DFT results

Q: What does PBE give for Ga2Pt5 (C2/m, No. 12)?
A: The cell volume per atom is 15.4 Å^3/atom.

Q: What does PBE give for As2PtRb2 (Cmcm, No. 63)?
A: The theoretical density is 5.33 g/cm3, the E_hull (compound itself excluded from the hull) is -133 meV per atom and the cohesive energy per atom is 3.10 eV per atom.

Task: estimate the r2SCAN result for Co2MnNiY2 (C2/m, No. 12).
Answer: computed bandgap 0.00 eV

Q: What does r2SCAN give for FeLiNi2O4 (I4/mmm, No. 139)?
A: The cell volume per atom is 8.8 Å^3/atom.

Q: What does r²SCAN+U give for BaCoLaO6Pd (R-3, No. 148) (remark: the magnetic order is undecided)?
A: The energy of the lowest non-ferromagnetic order relative to the ferromagnetic state is 0.0 meV per magnetic atom.

Q: What does r²SCAN+rVV10 give for Cr2Cs5Lu3S10 (R-3m, No. 166) (remark: the magnetic order is undecided)?
A: The net magnetic moment μ is 0.30 Bohr magnetons per atom.

Task: estimate the PBE result for CsNbCl6 (P-31c).
Answer: net magnetic moment μ 0.00 Bohr magnetons per atom

Q: What does r²SCAN+U give for CsNiCl3 (P63/mmc)?
A: The B0 is 19 GPa.
As measured, it has a bulk modulus of 22 GPa (295 K, from ultrasonic elastic constants).

Task: estimate the r²SCAN+U result for F6MoNaRb2 (Fm-3m, No. 225).
Answer: cell volume per atom 16.0 Å^3/atom
As measured, it has a volume of 16.08 Å³/atom (diffraction).

Task: estimate the r2SCAN result for tetragonal perovskite O3PbV.
Answer: cell volume per atom 13.7 Å^3/atom
In experiments on it, the volume is 13.45 Å³/atom (90 K, diffraction).

Q: What does r2SCAN give for B2Ir3Y (P6/mmm, No. 191)?
A: The theoretical density is 14.23 g/cm3, the cohesive energy per atom is 7.07 eV per atom and the N(EF) is 0.28 per eV per atom.

Task: estimate the r2SCAN result for Y5Ir3 (P63/mcm).
Answer: net magnetic moment μ 0.00 Bohr magnetons per atom

Q: What does r2SCAN give for thorium oxyfluoride (P63/mmc, No. 194)?
A: The cell volume per atom is 13.0 Å^3/atom.

Task: estimate the r2SCAN result for Al6Fe6Gd (Immm, No. 71).
Answer: cell volume per atom 14.3 Å^3/atom

Q: What does r²SCAN+rVV10 give for β-Ag2Te (P21/c)?
A: The enthalpy of formation is -0.08 eV per atom.
As measured, it has a formation enthalpy of -36 kJ/mol (monoclinic, 298 K).

Task: estimate the r2SCAN result for Mg4S9 (P1, No. 1).
Answer: enthalpy of formation -0.88 eV per atom

Task: estimate the r²SCAN+rVV10 result for C6I2Mn (P-3m1, No. 164).
Answer: cell volume per atom 18.0 Å^3/atom

Q: What does the RPA on the volume (on PBEsol's orbitals) give for FFrI (I4/mmm, No. 139)?
A: The volume in the random-phase approximation is 35.13 Å^3/atom.

Task: estimate the r2SCAN result for CuAuO2 (Imma).
Answer: net magnetic moment μ 0.00 Bohr magnetons per atom

Task: estimate the r2SCAN result for HgMn2Sb2 (I4/mmm, No. 139).
Answer: theoretical density 5.19 g/cm3, E_hull (compound itself excluded from the hull) 173 meV per atom and cohesive energy per atom 2.42 eV per atom

Q: What does r²SCAN+U+rVV10 give for Cl6CoMo (P1, No. 1)?
A: The enthalpy of formation is -1.06 eV per atom.

Q: What does r²SCAN with independent particles and HSE06's gap give for lead hafnate (R3c, No. 161) (gap: HSE06, wavelength: 589, thickness: 500)?
A: The ε∞ (IPA) is 5.23.

Q: What does r2SCAN give for Ta2V6Zr (I41/amd, No. 141)?
A: The modulus of elasticity in shear is 21 GPa and the Young's modulus is 61 GPa.

Task: estimate the r2SCAN result for BeGdIr4 (Cmmm, No. 65).
Answer: largest local moment 7.00 Bohr magnetons, magnetic polarization J 0.00 T and magnitude of the spin polarization at the Fermi level 0.0 %